First-principles data

C24H18NPS (P-1) by MS-PBEl (remark: doubtful) => mh* (harmonic average over directions) 4.769 mₑ
Sc2HfZr3Zn6 (#107), +2% (001) biaxial strain by DFT-PBEsol => V/N 17.9 Å3/atom
Os2Sb2TeS (#2), uniaxial strain ε = -3.6% along [010] by MACE-MPA-0+D3(BJ) (machine-learned potential) => energy difference ΔE with respect to the unstrained lattice 16.85 meV per atom, uniaxial stress σ (positive in tension) -7.424 GPa
Ag2GeS3 (Cmc21), -1.2% uniaxial strain along [010] by LC-ωPBE => calculated minimum direct energy gap 6.939 eV; vs experiment: unstrained Ag2GeS3 (Cmc21): smallest direct gap 2.13 eV (powder, UV-vis diffuse reflectance)
Cs2Ag2HfSe4 (C222) by DFT-PBEsol => calculated minimum direct energy gap 2.128 eV
carbon ditelluride (CTe2) (#205), pressurized to 2 GPa by DFT (LDA) => V/N 28.0 Å3/atom
RuFe3Ga4 (#123) by DFT-PBEsol => density ρ 9.390 g cm⁻³, average nearest-neighbor distance 2.492 Å, cell length a 2.906 Å, c 11.46 Å, ⟨d⟩ from the Ga site to its 14 NNs 2.672 Å
dimanganese boride (Mn2B) (#70), +1.5% (100) biaxial strain by DFT-r2SCAN => cell length a 4.064 Å, cell parameter along the b axis 7.184 Å, c 14.38 Å, density ρ 7.640 g cm⁻³, average nearest-neighbor distance 2.114 Å, minimum first-shell distance around B 2.063 Å; vs experiment: unstrained Mn2B (orthorhombic, FeCrB type, Fddd): density 7.19 g/cm³ (single crystal, X-ray diffraction)
C6H3Cl2NO2 (#11), pressurized to 6 GPa by HSE06+D3(BJ) (remark: doubtful) => mh* (harmonic average over directions) 2.724 mₑ
SmLa2O4Cl (#123) by DFT-PBEsol => average DOS within approximately ±0.2 eV of the Fermi level 0.750 states/eV per atom, spin polarization near EF 100 %, max. atomic spin moment ms 4.978 Bohr magnetons
CuFeCl3I (#1) by DFT (LDA) (remark: not the ground state; doubtful: it includes the strain energy of another functional's geometry) => formation enthalpy -0.68 eV per atom
CsRbAu6Se4 (#8) by DFT-PBEsol => V/N 24.6 Å3/atom
Ni8Mg (#139), with the lattice vectors of Ni8Al by MACE-MPA-0 (machine-learned potential) => polycrystalline shear modulus in the Voigt-Reuss-Hill approximation 81.10 GPa, isotropic Young's modulus in the Voigt–Reuss–Hill (VRH) scheme 212.9 GPa, elastic stiffness coefficient c11 322.6 GPa, elastic stiffness coefficient c12 83.77 GPa, elastic stiffness coefficient c13 159.2 GPa, elastic stiffness coefficient c33 256.8 GPa
ordered SrSn0.75Si0.25 (#25), uniaxial strain ε = +1.5% along [001] by DFT-r2SCAN => average DOS within approximately ±0.2 eV of the Fermi level 0.362 states/eV per atom, energy difference ΔE with respect to the unstrained lattice 1.476 meV per atom, uniaxial stress σ (positive in tension) 0.919 GPa
AuInSe2 (#166) by rev-vdW-DF2 => frequency of the lowest Γ-point optical mode (negative values denote imaginary frequencies) 41.05 cm^-1
AgCNSe (#58), +2.4% (010) biaxial strain by DFT-r2SCAN => mh* (harmonic average over directions) 0.693 mₑ, energy difference ΔE with respect to the unstrained lattice 1.446 meV per atom, average in-plane normal stress (+ tensile, − compressive) 0.705 GPa